DFT results

* Mg$_2$GeO$_4$ in P4$_1$22, spin polarisation off: r2SCAN+U volume per atom 10.1 A^3/atom [experiment: Mg2GeO4 (Fd-3m): volume 10.01 Å³/atom (diffraction)]
* Ti$_4$MnN$_2$ in Cmcm, (012) facet: DFT (r2SCAN) work function 4.07 eV
* LiLa3HfTiO9 in P21/c, (010) surface: DFT (r2SCAN) valence band maximum below the vacuum level 5.87 eV
* Sn$_2$Nb$_2$O$_5$ in Immm: r2SCAN+rVV10 E$_f$ -2.00 eV/atom
* Ga$_2$TeSe$_2$ in Cc: r2SCAN+rVV10 volume per atom 26.7 A^3/atom [experiment: Ga2TeSe2 (I41md): volume 28.26 Å³/atom (diffraction)]
* HoRuB$_2$ in Pnma, (101) facet: DFT (r2SCAN) surface energy σ 1.90 J m⁻²
* LuNi$_3$H in Pm$\bar{3}$m, double counting: fixed, bands: r2scan, kelvin: 600: r2SCAN+DMFT at 600 K with a fixed double counting proportion of states on the magnetic ions at the poorer edge of the DMFT band gap, defined as 0 if the gap is absent or set by a broad band 0.00 %
* Li$_3$Ga$_3$Ge$_2$Si in P$\bar{4}$m2: DFT (r2SCAN) magnetic moment per atom 0.00 μB/atom
* Ca3MgSe4 in Pm-3m: r2SCAN+rVV10 magnetic moment per atom 0.00 μB/atom
* ScSnSbS$_5$ in C2/m: r2SCAN+rVV10 computed bandgap energy 1.70 eV
* Sr3La2As4 in P41212: DFT (r2SCAN) computed bandgap energy 1.03 eV
* MgSn$_{18}$S$_{41}$ in P1: hybrid DFT (HSE06) computed bandgap energy 1.73 eV
* Be$_3$SiB$_2$ in Pnma, (011) facet: DFT (r2SCAN) surface energy σ 1.39 J m⁻²
* BaI$_2$ in Fm$\bar{3}$m: DFT (r2SCAN) volume per atom 48.0 A^3/atom [experiment: BaI2 (Pnma): volume 42.18 Å³/atom (diffraction)]
* HfTiMnNiSi$_2$ in P2$_1$/m, (201) facet: r2SCAN+rVV10 surface energy σ 2.67 J m⁻²
* Y$_2$Zr$_5$O$_{10}$N$_2$ in P$\bar{1}$: diffusion Monte Carlo on cohesion (with LDA's fixed nodes) E$_{coh}$ (DMC) 7.52 eV/atom
* Ni14Mn3Fe6Si7O40 in Cm: hybrid DFT (HSE06) computed minimum direct band gap 1.96 eV
* Rh2FeSb in I4/mmm, (112) surface: DFT (r2SCAN) work function 4.50 eV
* Er$_6$Mn$_5$O$_{18}$ in P2$_1$/c: r2SCAN+U volume per atom 10.9 A^3/atom
* Ca$_4$HfAs$_4$ in C2/c: DFT (r2SCAN) E$_f$ -1.35 eV/atom
* Sr2YPSe6 in P-1: DFT (r2SCAN) volume per atom 27.8 A^3/atom
* PtIr$_2$O$_6$ in Pnma: DFT (r2SCAN) (remark: the magnetic order is undecided) magnetic moment per atom 0.00 μB/atom
* YMnO$_2$(BO$_3$) in P3: r2SCAN+U magnetic moment per atom 0.00 μB/atom
* MnFeIr in Imm2: DFT (r2SCAN) (remark: with spin-orbit coupling) ΔE vs. competing phases 103 meV atom⁻¹
* CaHf$_2$O$_5$ in P2$_1$/c, (010) facet: DFT (r2SCAN) valence band maximum below the vacuum level 6.83 eV
* NiFeHTeO$_6$ in P2$_1$: r2SCAN+U energy change from FM to the most stable non-FM ordering -49 meV per magnetic atom
* Ti$_3$Mn$_3$GeSi$_2$ in P$\bar{6}$2m: DFT (PBEsol) E$_f$ -0.64 eV/atom
* tetragonal WO$_3$ in P4/ncc, start: r²SCAN: GW (G0W0@r2SCAN) computed bandgap energy 2.45 eV [experiment: WO3 (monoclinic, P21/c): band gap 2.8 eV]
* Hf$_3$Mn$_2$GaN in Fd$\bar{3}$m, double counting: fixed, bands: r2scan, kelvin: 600: r2SCAN+DMFT at 600 K with a fixed double counting, paramagnetic charge gap of the paramagnetic DMFT solution 0.0 eV, DMFT quasiparticle mass enhancement m*/m$_b$ 1.50, Sommerfeld parameter γ per f.u. in dynamical mean-field theory (DMFT) 17.5 mJ/(mol K²), largest persistent on-site moment along one axis in the paramagnetic DMFT solution 0.80 μ_B, maximum root-mean-square z component of the instantaneous local moment in DMFT 2.20 μ_B
* TiV$_2$O$_4$ in Fd$\bar{3}$m: r2SCAN+U m$_{net}$ per magnetic atom (spins free to rotate) 0.00 μ_B
* CaPb$_3$OSe$_3$ in P4/mmm, (110) facet: r2SCAN+rVV10 (remark: perhaps lowered by a distortion) surface energy σ 0.19 J m⁻²
* SrV$_3$In$_5$ in P4/nmm: DFT (r2SCAN) E$_f$ -0.10 eV/atom